First-principles data

Q: What does MS-PBEl give for AgCu2AsS4 in No. 31?
A: The m_e* is 0.14 m0.

Q: What does MS0 give for the (0 1 0) surface of yttrium sulfide YS2 in No. 12 (slab thickness = 8.5 Å)?
A: The EA is 2.7 eV.

Task: estimate the r²SCAN result for Ac4Cu4O4SeS3 in I4mm.
Answer: volume 18 Å³ per atom

Task: estimate the GGA-PBEsol result for the Ca-Ir-In compound CaIrIn2 in No. 63.
Answer: DOS within ~0.2 eV of E_F 0.454 states/eV per atom

Task: estimate the r2SCAN+SOC result for Ca substituting for Y (Ca(Y)) (next to 3 As and 3 Bi) in Y6As2SbBi3 in No. 2 (substitution level 1/18) (remark: doubtful: it includes the strain energy of another functional's geometry).
Answer: substitution energy 0.5 eV

Q: What does r²SCAN give for the iridium nickel silicide IrNi3Si2 in No. 26?
A: The lattice parameter a is 3.639 Å, the unit-cell edge length b is 6.905 Å and the c-axis length is 5.520 Å.

Task: estimate the HSE result for a neutral Mo vacancy in La2MoO6 in P21/c (36-atom cell, from the pure elements).
Answer: E_form 14.9 eV

Q: What does DFT-LDA give for Cd substituting for Mg (Cd(Mg)) in magnesium yttrium oxide MgY3O in No. 166 (substitution level 1/7) (remark: doubtful: it includes the strain energy of another functional's geometry)?
A: The substitution energy is -0.8 eV.

Q: What does AM05 give for FeRh5Ga4 in P4/mmm?
A: The magnetic moment per atom is 0.4 Bohr magnetons per atom.

Q: What does HSE12 give for the (10-10) surface of NiAs-type AlP (slab thickness = 15.5 Å) (remark: doubtful: it includes the strain energy of another functional's geometry)?
A: The surface energy γ is 1.2 J m⁻².

Q: What does HSE give for the (1 0 0) surface of rubidium palladium hydride Rb2PdH4 in No. 139 (slab thickness = 12.0 Å)?
A: The EA is 1.7 eV.

Q: What does r2SCAN+SOC give for the (10-10) surface of Y-Ag-Al compound Y3Ag2Al in No. 164 (slab thickness = 17.5 Å)?
A: The work function is 3.0 eV.

Q: What does DFT-LDA give for Bi substituting for S (Bi(S)) (site 3 of 6) in Sb3AsS6 in No. 11 (substitution level 1/24) (remark: doubtful: it includes the strain energy of another functional's geometry)?
A: The substitution energy is 1.3 eV.

Q: What does mBEEF give for a neutral Nb-on-Hf antisite in Hf2NbC3 in I4/mmm (30-atom cell)?
A: The DOS within ~0.4 eV of E_F is 0.248 states/eV per atom.

Task: estimate the SOGGA result for the (11-20) surface of Ru-Rh compound Ru5Rh in No. 187 (slab thickness = 8.1 Å).
Answer: DOS within ~0.2 eV of E_F 1.479 states/eV per atom

Q: What does GGA-PBEsol give for the (10-10) surface of UCuGa in P63/mmc (4.0 Å film)?
A: The work function is 4.6 eV.

Task: estimate the SevenNet-0 (machine-learned potential) result for the tin nickel fluoride Sn2NiF6 in No. 147 (remark: doubtful: it relaxed to a cell whose proportions differ from the given one's by over 8%).
Answer: single-crystal elastic constant C44 11.65 GPa, Poisson's ratio (Voigt–Reuss–Hill average) 0.279, speed of sound (longitudinal, polycrystalline) 3.259 km/s, transverse acoustic velocity v_T in polycrystalline form 1.803 km/s and elastic-constant Debye temperature T_D 242.9 K

Task: estimate the GGA-PBEsol result for In3Al3As2Sb4 in Cm.
Answer: ΔH_f -0.1 eV atom⁻¹

Q: What does GGA-PBEsol give for Pd substituting for Ru (Pd(Ru)) in Ru-Co compound Ru2Co in No. 164 (substitution level 1/18) (remark: doubtful)?
A: The total spin magnetic moment of the cell is 7.488 Bohr magnetons.

Q: What does HSE give for the (001) surface of Sc2TaNbGe2 in P-4m2 (7.4 Å film)?
A: The work function is 2.4 eV.

Q: What does GGA-PBEsol give for the (10-10) surface of Eu-Hg-Pb compound EuHgPb in No. 186 (slab thickness = 8.6 Å)?
A: The calculated band gap E_g is 0.0 eV.

Task: estimate the r2SCAN+SOC result for the (100) surface of BaCa2Au2 in I4/mmm (7.2 Å film) (remark: doubtful: it includes the strain energy of another functional's geometry).
Answer: surface energy γ 0.5 J m⁻²

Task: estimate the r²SCAN result for a neutral As vacancy (V(As)) (site 2 of 6) in In2Ga3BAs6 in No. 25 (24-atom supercell, referenced to the pure elements).
Answer: E_form 2.5 eV

Q: What does PET-OMAD-S+D3(BJ) (machine-learned potential) give for In2Al5GaTe2Se2S4 in No. 8?
A: The volume is 24 Å³ per atom.

Task: estimate the HSE result for the (0 1 0) surface of Cs2TiF4Cl2 in No. 12 (slab thickness = 6.9 Å).
Answer: calculated band gap E_g 5.0 eV

Q: What does DD-r2SCANH give for the barium mercury tin sulfide BaHgSnS4 in No. 40?
A: The calculated widest band gap in the vicinity of the Fermi level is 3.493 eV and the calculated highest occupied to lowest unoccupied eigenvalue gap is 3.493 eV.
Measurements on it find a band gap of 2.77 eV (powder).

Task: estimate the r²SCAN result for Fe substituting for Ga (Fe(Ga)) (site 1 of 2) in indium gallium arsenide In2GaAs3 in No. 146 (substitution level 1/4).
Answer: total spin magnetic moment of the cell 5 Bohr magnetons and highest spin moment of any atom 3.640 Bohr magnetons

Q: What does Stillinger-Weber (force field) give for CdZn2HgS3Se in No. 1?
A: The compression modulus is 71 GPa.

Task: estimate the rVV10 result for Ge substituting for S (Ge(S)) in CdI2-type HfS2 (12.5% Ge substitution).
Answer: calculated widest band gap in the vicinity of the Fermi level 0.278 eV and calculated highest occupied to lowest unoccupied eigenvalue gap 0.000 eV
Experiment gives undoped HfS2 (1T octahedral layered, P-3m1) a band gap of 1.96 eV.

Q: What does HSE give for the (0 1 0) surface of strontium cerium oxide Sr2CeO4 in No. 55 (slab thickness = 15.4 Å)?
A: The mean nearest-neighbour distance is 2.283 Å, the vertical distance between the film's topmost and bottommost nuclei is 14.01 Å and the closest atom–atom distance is 2.141 Å.

Q: What does GGA-PBEsol give for a neutral B interstitial defect (B(i)) in Pt-Au compound Pt3Au in No. 166 (36-atom supercell, Pt-rich conditions) (remark: doubtful: it relaxed to a cell whose proportions differ from the given one's by over 8%)?
A: The E_form is -0.4 eV.

Q: What does DFT-LDA give for neutral interstitial Sr (Sr(i)) in strontium rhodium silicide SrRh4Si3 in No. 123 (32-atom supercell, referenced to the pure elements) (remark: doubtful: it includes the strain energy of another functional's geometry)?
A: The E_form is 3.7 eV.